DFT results

Calculations on Al4As6GaIn5P4 [Pm] with r2SCAN yield a hole eff. mass (directional harmonic avg.) of 0.217 m_0. With LDA, we obtain for a neutral In antisite on the Ti site (In(Ti)) (next to 2 Ag, 4 In and 8 Ti) in AgInTi2 [P4mm] (32-atom cell, from the pure elements) an E_form of 0.11 eV. With PBEsol, we obtain for SnO2 [P3121] a cell length a of 5.227 Å, a lattice parameter c of 6.258 Å, a mass density of 5.071 g cm⁻³, an average nearest-neighbor distance ⟨dNN⟩ of 1.957 Å and a smallest interatomic separation of 1.957 Å. In the lab, SnO2 (cassiterite, P42/mnm) shows a density of 6.99 g/cm³ (pure material). With HSE06, we obtain for a (110)-oriented surface of ZnTe (zinc telluride) (17.2 Å film) a CBM depth below vacuum of 3.09 eV. In experiments on ZnTe (F-43m), the electron affinity is 3.5 eV (approximate value). Calculations on CdCoTe2 [R3m] with MACE-MPA-0 (machine-learned potential) (remark: not the ground state) yield an average volume per atom of 30.2 Å^3/atom. With PBE, we obtain for As3Ga5P2 [R3m] an average volume per atom of 22.5 Å^3/atom. Calculations on C substituting for N (site 1 of 8) in SnGe3Si2N8 [Pm] (6.25% C) with PBEsol yield a total spin magnetic moment of the cell of 1 μB and a maximum site-projected spin moment of 0.230 μB. Calculations on substitutional Bi on the Ge site (Bi(Ge)) in Ge3N4 (germanium nitride) [I-43d] (1 in 12) with r2SCAN (remark: doubtful: it includes the strain energy of another functional's geometry) yield a substitution energy E_sub of 4.12 eV. With PBEsol, we obtain for a neutral Na antisite on the Ta site (Na(Ta)) in Na2NbO6Ta [R-3] (40-atom cell, from the pure elements) an E_form of 14.11 eV. With PBEsol, we obtain for NiCu2 [I4/mmm] a Fermi-surface average of vF of 4.603 10⁵ m/s. With r²SCAN+rVV10, we obtain for a two-dimensional crystal of alpha-molybdenum ditelluride (1 layer) a CBM depth below vacuum of 3.91 eV. Experiment gives MoTe2 (P63/mmc) an electron affinity of 4.14 eV (film, 5.6 nm, UPS valence edge combined with the Tauc gap). Calculations on GaAs (gallium arsenide) with LDA yield a cell length a of 5.611 Å, an average nearest-neighbor distance ⟨dNN⟩ of 2.430 Å and an average distance from As to its 4 nearest neighbors of 2.430 Å. In the lab, GaAs (F-43m) shows a = 5.653 Å (zincblende, 300 K). With PBEsol, we obtain for GdYGe2 [Amm2] a net magnetization of 1.79 μB per atom. With PBEsol, we obtain for the HfN3Zr2 (010) surface [Immm] (9.1 Å film) a surface formation energy of 1.71 J/m². Calculations on B2 YZn [Pm-3m] with PBEsol yield a cell length a of 3.511 Å. When it is measured, a = 3.558 Å (β' (ordered beta-brass type), single crystal, 4.2 K, X-ray diffraction). With PET-OMat-S (machine-learned potential), we obtain for the CNTi2 (10-10) surface [R-3m] (3.5 Å film) a surface formation energy of 2.64 J/m². With PET-MAD-S 1.6 (machine-learned potential), we obtain for the fluorite cadmium fluoride (110) surface [Fm-3m] (15.2 Å film) a surface formation energy of 0.73 J/m². With LDA, we obtain for the AlO3Y (11-20) surface [P3m1] (9.9 Å film) an ionization potential of 5.03 eV. Calculations on the neutral Ag self-interstitial (Ag(i)) in Ag3In [Cmmm] (under +0.5% of biaxial strain in the (110) plane, 32-atom cell) with PBEsol yield a mean density of states in a window of roughly ±0.4 eV centred on EF of 0.284 states/eV per atom. Calculations on CoGeNiSi [P21] with MACE-MPA-0 (machine-learned potential) yield an E_form of -0.36 eV per atom. With r²SCAN+rVV10, we obtain for a two-dimensional crystal of ZrNCl (zirconium nitride chloride) [R-3m] (2 layers) a hole eff. mass (directional harmonic avg.) of 1.411 m_0. With r2SCAN, we obtain for Al2CoNi [P21] a mean density of states in a window of roughly ±0.2 eV centred on EF of 0.733 states/eV per atom. Calculations on AlGa7As4Sb4 [P3m1] with r2SCAN yield a mass density of 5.219 g cm⁻³, an average nearest-neighbor distance ⟨dNN⟩ of 2.514 Å, a cell length a of 8.337 Å, a lattice parameter c of 6.882 Å, an average distance from Ga to its 4 nearest neighbors of 2.562 Å and an average distance from Al to its 4 nearest neighbors of 2.573 Å. Calculations on O6Si2Ti [C222] with HSE06 yield a calculated widest band gap in the vicinity of the Fermi level of 6.048 eV and a calculated energy gap between occupied and unoccupied states of 6.048 eV.